DFT results

ZnAlON in Pca21 by HSE06 -> calculated band gap 3.67 eV
Fe2Ge in P-3m1 by r²SCAN -> mass density 7.81 g/cc, signed distance to the hull of all other phases (positive above) 25 meV/atom, cohesive energy 4.45 eV/atom, Fermi-level density of states 0.43 per eV per atom
Ba3GaSe5 in C2/m by HISS -> calculated HISS band gap 1.65 eV, calculated Eg^dir − Eg (HISS) 0.17 eV
MnP-type ruthenium monophosphide, (011) facet by r²SCAN (remark: on (011), next to P and Ru) -> Ea(H2(g) dissociative adsorption, r2SCAN) 0.12 eV
4H-BaRuO3 in P63/mmc by r²SCAN -> formation energy from the elements -2.05 eV/atom
lanthanum fluoride selenide in P63/mmc by HSE06 -> calculated band gap 2.62 eV [expt.: band gap 2.81 eV (powder, diffuse reflectance)]
TiBeGa in P63/mmc, (11-20) facet by r²SCAN -> surface energy σ 2.18 J m⁻²
SrCaN in F-43m, (100) surface, another cut by r²SCAN+rVV10 -> surface energy σ 0.63 J m⁻²
LaSbSe in P4/nmm by r²SCAN -> formation energy from the elements -1.76 eV/atom
Zr2O(AsO4)2 in Cmce, start: r²SCAN, carriers: electrons by G0W0@r²SCAN, with spin-orbit coupling where it matters, at 300 K -> electron DOS effective mass (G0W0) 5.16 m_0
Pb4O7 in R-3 by HSE06 -> calculated band gap 1.92 eV
La3AlN in P63/mmc, (10-11) facet by r²SCAN -> surface energy σ 0.91 J m⁻²
Cu2W4O13 in P-1, (001) facet by r²SCAN -> surface energy σ 0.47 J m⁻²
Y3Bi13O24 in R3 by r²SCAN -> net magnetic moment μ 0.00 μB/atom
Gd(OH)Se in P21/m by HSE06 -> calculated smallest direct band-gap energy Eg,dir 3.79 eV, calculated band gap including spin-orbit coupling 3.03 eV
CsCa23Zr3TaO32 in Fmm2 by r²SCAN0 -> net magnetic moment μ 0.00 μB/atom